Computed values

r2SCAN+SOC gives Y<sub>4</sub>SiGeS<sub>2</sub> (I-4m2, tetragonal) (remark: doubtful: it includes the strain energy of another functional's geometry) a formation energy of -1.70 eV per atom.
OFR2 gives SnSi (P63/mmc) (remark: doubtful: it includes the strain energy of another functional's geometry) a formation energy of 0.10 eV per atom.
In the lab, CsH2N (P4/nmm) shows a formation enthalpy of -118.4 kJ/mol (powder, 298.15 K, National Bureau of Standards selected thermochemical value). GGA-PBEsol predicts that CsH2N (P21/m) has a formation energy of -0.41 eV per atom.
GGA-PBEsol predicts that Ga<sub>9</sub>Ag<sub>2</sub>Mg<sub>3</sub> (Immm, orthorhombic) has a formation energy of -0.11 eV per atom.
HSE gives Zn2In3 (P4/mbm) (remark: doubtful: it includes the strain energy of another functional's geometry) a formation energy of 0.07 eV per atom.
PET-MAD-S 1.6 (machine-learned potential) gives LuHCl (R-3m, rhombohedral) (remark: doubtful: it includes the strain energy of another functional's geometry) a formation energy of -1.49 eV per atom.
MACE-MPA-0+D3(BJ) (machine-learned potential) predicts that ZrHf<sub>4</sub>S<sub>5</sub>Se<sub>5</sub> (Cm, monoclinic) has a formation energy of -1.53 eV per atom.
GGA-PBEsol gives CoNiIn12 (I4/mmm) a formation energy of 0.02 eV per atom.
GGA-PBEsol gives Ga<sub>2</sub>PSb (P3m1, trigonal) a formation energy of -0.18 eV per atom.
GGA-PBEsol gives Sc3HfSn2C2 (P3m1) a formation energy of -0.80 eV per atom.
r²SCAN gives thortveitite-type lutetium disilicate a formation energy of -3.52 eV per atom.
In the lab, SrTiO3 (Pm-3m) shows a formation enthalpy of -1680.7 kJ/mol (298 K). MACE-MPA-0 (machine-learned potential) gives tetragonal strontium titanium oxide a formation energy of -3.30 eV per atom.